Computed values

r2SCAN+rVV10 run on RbHoMgBr6 (P-31c) finished: electron density of states mass = 2.5 m_e, effective density of conduction states at 300 K = 9.7e+19 per cm³, distance to the next conduction band = 0.00 eV, hole mass = 4.4 m_e, hole density of states mass = 9.3 m_e, effective density of valence states at 300 K = 7.1e+20 per cm³
r2SCAN run on FrAgF₅ (Immm, No. 71) finished: largest spin moment within a sphere = 0.11 μB
r2SCAN run on Mg₂Ag₃Zn (Cmmm, No. 65) finished: reflectance (450 nm) = 75 %, reflectance (550 nm) = 62 %, reflectance (633 nm) = 66 %, reflectance (650 nm) = 69 %
r2SCAN run on LiCeOSe (P4/nmm, No. 129) finished: energy above hull = 0.0 meV/atom, cohesive energy = 5.36 eV/atom, density = 5.42 g/cm³
r2SCAN+U run on Sr₂TaWO₆ (Fm3̄m, No. 225) finished: distance to the next valence band of its spin = 0.49 eV
r2SCAN run on CuPdRhSe₄ (Imma, No. 74) finished: interband ε2 (3 eV) = 11, interband ε2 (5 eV) = 4.9
r2SCAN run on Y₃Zn₃Ga (Imm2, No. 44) finished: bulk modulus = 68 GPa
r2SCAN+rVV10 run on C₁₃H₁₄ClN₅ (P1̄, No. 2) finished: bulk modulus = 13 GPa
r2SCAN run on Fe₄CoGa (P4/mmm, No. 123) finished: resistivity times mean free path along worst axis = 13.4 ×10⁻¹⁶ Ω m², spin polarisation of current = 81 %
r2SCAN run on CaLa3Au4 (I4/mmm) finished: absorption of a small sphere in water (400 to 700 nm) = 35 μm²/μm³, absorption of a small sphere in water (700 to 1350 nm) = 7.1 μm²/μm³
GW (G0W0 from r2SCAN) run on InGaS₃ (Cmc2₁, No. 36) finished: calculated band gap = 3.03 eV; vs experiment: InGaS3 (P61): band gap 2.73 eV (imaging spectroscopic ellipsometry)
r2SCAN run on MgZr3Cu4 (I4/mmm) finished: field gradient Vzz (Mg) = 0.22 ×10²¹ V/m², field gradient's asymmetry (Mg) = 0.00, quadrupole coupling size (Mg) = 1.04 MHz, highest NQR line (Mg) = 0.313 MHz, field gradient Vzz (Cu) = 1.13 ×10²¹ V/m², field gradient's asymmetry (Cu) = 0.15
r2SCAN+U run on LiMgWF₆ (P3̄1c, No. 163) finished: volume = 11.7 Å³/atom
r2SCAN run on Zr₃Pd₂ZnAl₃ (P6̄2m, No. 189) finished: quadrupole coupling size (Pd) = 129 MHz, highest NQR line (Pd) = 38.8 MHz, field gradient Vzz (Zn) = 4.87 ×10²¹ V/m², field gradient's asymmetry (Zn) = 0.00, quadrupole coupling size (Zn) = 14.4 MHz, highest NQR line (Zn) = 4.31 MHz
r2SCAN+U+rVV10 run on MnH₂I₂ (C2/m, No. 12) finished: formation energy = -0.49 eV/atom
r2SCAN+rVV10 shifted to the HSE06 gap run on C₂₂H₂₄Cd₂N₆O₁₄ (P1̄, No. 2) finished: refractive index at long wavelengths = 1.74, electronic permittivity = 3.03, refractive index at 589 nm = 1.78, birefringence at long wavelengths = 0.335, birefringence at 589 nm = 0.376, Abbe number = 23
r2SCAN run on Ca₇SnN₆ (Ibam, No. 72) finished: formation energy = -0.88 eV/atom
r2SCAN run on RbAu(SeO4)2 (C2/m) finished: bulk over shear modulus = 1.67, longitudinal sound speed = 3.03 km/s, transverse sound speed = 1.75 km/s, mean sound speed = 1.94 km/s, Debye temperature = 231 K, minimum lattice thermal conductivity = 0.58 W/(m K)
HSE06 run on AlGeTe₃ (Cmc2₁, No. 36) finished: calculated band gap = 0.00 eV
r2SCAN run on CaIr₃P₂ (C2/m, No. 12) finished: volume = 15.7 Å³/atom
r2SCAN+rVV10 run on ZnIn4P4S (R3m) finished: hole mass (in the ab plane) = 0.47 m_e, hole mass (along c) = 21 m_e
r2SCAN+rVV10 run on La₅Sn₂P₂ (Cmce, No. 64) finished: states at Fermi level with spin-orbit coupling = 0.74 per eV per atom
r2SCAN+U shifted to the HSE06 gap run on AcCoTcO6 (P312) finished: refractive index at 589 nm (across c) = 2.71, refractive index at 589 nm (along c) = 2.49
r2SCAN run on Ni₅Pt₂Cu (I4/mmm, No. 139) finished: mean interband ε2 from 800 to 2500 nm = 47